Simulation summary

Crystal  Space group  System  Theory  Mean atomic volume [A^3/atom]  experimental value
tetragonal Sr2PbHf3O9  P4/mmm  pressure: 4 GPa  MACE-MPA-0 (machine-learned potential)  14  -
tetragonal SnS2  I-42d  -  PBE+D3  27  -
tetragonal CrNbF6  I4/mmm  +4.5% (001) biaxial strain  DFT-r2SCAN  18  unstrained CrNbF6 (I4/mmm): volume = 16.22 Å³/atom (293 K, diffraction)
rhombohedral ordered Hg0.5Zn0.5S  R3m  +3% (0001) biaxial strain  PBE+D3(BJ)  23  -
cubic MnNiAlSn  F-43m  -  AM05  15  -
rhombohedral Zn2ScAl3O8  R-3m  +1.6% (0001) biaxial strain  CHGNet 0.3.0 (machine-learned potential)  11  -
tetragonal ScBa2BiO6  P4/mmm  -  SevenNet-0 (machine-learned potential)  16  -
SnSi5C2  Cm  +3% biaxial strain in the (001) plane  DFT-r2SCAN  17  -
rhombohedral SrAl2ZrO6  R32  -  DFT (LDA)  10  -
tetragonal Mn2NiAg  P4/mmm  -  DFT-PBE  15  -
antiperovskite Ca3NBi  Pm-3m  -  SevenNet-0 (machine-learned potential)  24  volume = 23.36 Å³/atom (diffraction)
rhombohedral ordered Zr0.5Ti0.5N  R-3m  -  DFT-PBEsol  11  -
rhombohedral ordered In0.8Al0.2As  R3m  -  DFT-PBEsol  27  -
orthorhombic SnO  Pmn2_1  -  rVV10  20  SnO (P4/nmm): volume = 17.46 Å³/atom (diffraction)
hexagonal Mg2AsTe2  P6_3/mmc  pressure: 1.5 GPa  DFT-PBEsol  24  -
monoclinic ordered SnS1.25Se0.75  Cm  Cm ordering, 46% unlike pairs  DFT (LDA)  23  -
orthorhombic ordered In0.75Ga0.25P  Cmmm  -  DFT-PBEsol  19  -
orthorhombic Sn2O3  Cmcm  -  rev-vdW-DF2  14  -
GeO2  Fm-3m  at 6 GPa  PW91  9  GeO2 (P42/mnm) at ambient pressure: volume = 9.26 Å³/atom (diffraction)
MnP-type NiSi  -  -  AM05  12  volume = 12.15 Å³/atom (diffraction)
rhombohedral GaAl2B2N5  R3m  uniaxial strain ε = -3.6% along [0001]  DFT-PBE  9  -
rhombohedral ordered In0.5Al0.5Sb  R3m  pressure: 1 GPa  MACE-MPA-0 (machine-learned potential)  32  -
trigonal BiNb2SbS4  P-3m1  -0.5% (0001) biaxial strain  DFT-PBE  21  -
hexagonal SiC  P6_3/mmc  uniaxial strain ε = -2% along [11-20]  non-SCC DFTB (tight binding)  11  unstrained SiC (51-layer polytype, R3m): volume = 10.34 Å³/atom (diffraction)
trigonal ordered InAs0.5Sb0.5  P3m1  -  SevenNet-l3i5 (machine-learned potential)  33  -
NiSiF6  P4/mmm  -  rev-vdW-DF2  15  -
trigonal TaCrN2  P3m1  AFM stacking of FM (0001) layers  DFT-PBEsol  11  -
cubic BaTiO3  Pm-3m  -  DFT-PBE  13  volume = 13.61 Å³/atom (diffraction)
rhombohedral MoCoNiSi3  R3m  +1.6% (0001) biaxial strain  PET-OMAD-S (machine-learned potential)  14  -
RhIrO4  Cmmm  at 16 GPa  DFT-r2SCAN  10  -
layered LiNbO2  -  -  DFT-PBEsol  9  volume = 9.66 Å³/atom (diffraction)
orthorhombic HfSi2O6  C222  -  PET-OMat-S+D3(BJ) (machine-learned potential)  17  -